[optB86b-vdW] AuCuPd2V6 [No. 38], [001] axis strained uniaxially by -1%: DOS within ~0.2 eV of E_F = 0.876 states/eV per atom
[r2SCAN meta-GGA] hexagonal yttrium disilicide: DOS within ~0.2 eV of E_F = 0.573 states/eV per atom, Fermi velocity averaged over the Fermi surface = 7.256 10⁵ m/s
[r2SCAN meta-GGA] V3Mo2 [I4/mmm]: electron-phonon resistivity at 300 K = 13.6 uOhm cm
[DFT (PBEsol)] RhV [No. 65], [001] axis strained uniaxially by -0.8%: volume = 13.1 Å³ per atom [experimental value: unstrained RhV (P4/mmm): volume 13.58 Å³/atom (diffraction)]
[HISS] AsSb2Sc4Te [No. 65], lattice parameters set to Sc4Bi2AsTe values: computed bandgap = 0.00 eV
[r2SCAN meta-GGA] GeNbNi [No. 129]: electron-phonon resistivity at 300 K = 33.4 uOhm cm
[PET-OMAD-S (machine-learned potential)] epsilon1-copper germanide [No. 59], biaxial ε_∥ = +3%, (010) plane: volume = 12.6 Å³ per atom
[r²SCAN+D3(BJ)-ATM] InO3Sc [No. 31]: computed bandgap = 2.90 eV
[r2SCAN meta-GGA] GaK2O4Sc [No. 10]: volume = 12.9 Å³ per atom
[DFT (PBEsol)] Al2AsBi3GaIn [No. 6]: min. optical phonon freq. at Γ (imag. as negative) = 15.19 cm-1
[PET-OMAD-S (machine-learned potential)] Au2BaGa2Sc [No. 164] (remark: without LO-TO splitting): maximum zone-center phonon frequency (no LO-TO splitting) = 207 cm-1
[DFT (PBEsol)] MnCo5Ni2 [I4/mmm]: DOS within ~0.2 eV of E_F = 1.230 states/eV per atom, near-E_F spin polarization = -19.55 %, polycrystalline shear modulus in the Voigt-Reuss-Hill approximation = 113.2 GPa, E_Hill = 288.5 GPa, elastic stiffness constant C11 = 410.5 GPa, elastic stiffness constant C12 = 77.05 GPa
[HSE06 hybrid DFT] C2N3Nb6O [No. 8]: DOS within ~0.4 eV of E_F = 0.114 states/eV per atom, energy relative to the composition-weighted average of Nb3CN2 and Nb3CO2 in their Amm2 forms = -59.45 meV atom⁻¹
[DFT-LDA] GeMo2Si7W2 [No. 99]: DOS within ~0.4 eV of E_F = 0.126 states/eV per atom
[DFT (PBEsol)] Al5N4P [Imm2]: E_form = -1.13 eV/atom
[r2SCAN meta-GGA] AgAlCuPt [No. 216]: E_form = -0.31 eV/atom
[HISS] SSe2Zn3 [No. 36]: computed bandgap = 3.34 eV
[r2SCAN meta-GGA] AsBi2SbY4 [No. 10]: min. optical phonon freq. at Γ (imag. as negative) = 61.15 cm-1
[r2SCAN meta-GGA] Nb2ReZn [No. 123]: min. optical phonon freq. at Γ (imag. as negative) = 137.7 cm-1
[vdW-DF-cx] H6IrNaPb [No. 216]: electron effective mass m* = 0.48 mₑ
[r²SCAN+SOC] Ba2Pt3 [No. 166]: DOS within ~0.2 eV of E_F = 0.355 states/eV per atom
[rigid-ion Morse (force field)] Ba3NiO4 [No. 167], [11-20] axis strained uniaxially by -1.2% (remark: without LO-TO splitting): maximum zone-center phonon frequency (no LO-TO splitting) = 645 cm-1
[r2SCAN meta-GGA] Ag2MgS4Si [No. 82]: θ_D from elastic constants = 253.8 K
[HSE06 hybrid DFT] RhAl3S6 [R-3]: computed bandgap = 1.94 eV